[MACE-MPA-0 (machine-learned potential)] RhCu [P3m1], under an applied pressure of 2 GPa: volume = 13.2 A^3/atom
[MACE-MPA-0 (machine-learned potential)] NbCrP [P-62m]: volume = 13.3 A^3/atom
[PBEsol] In2Si2O7 [C2/m]: volume = 12.1 A^3/atom [measured: volume = 11.89 Å³/atom (300 K, diffraction)]
[HSE06] Fr4AgBr3 [Cmmm]: volume = 54.5 A^3/atom
[PET-OMat-S (machine-learned potential)] NaTiS2 [P-3m1]: volume = 18.5 A^3/atom [measured: NaTiS2 (R-3m): volume = 17.87 Å³/atom (diffraction)]
[PBEsol] Cd3MgS2Se2 [Cmmm]: volume = 20.5 A^3/atom
[PBEsol] BiAsTe [Pnma]: volume = 28.3 A^3/atom
[PBEsol] AuAg [R-3m]: volume = 16.8 A^3/atom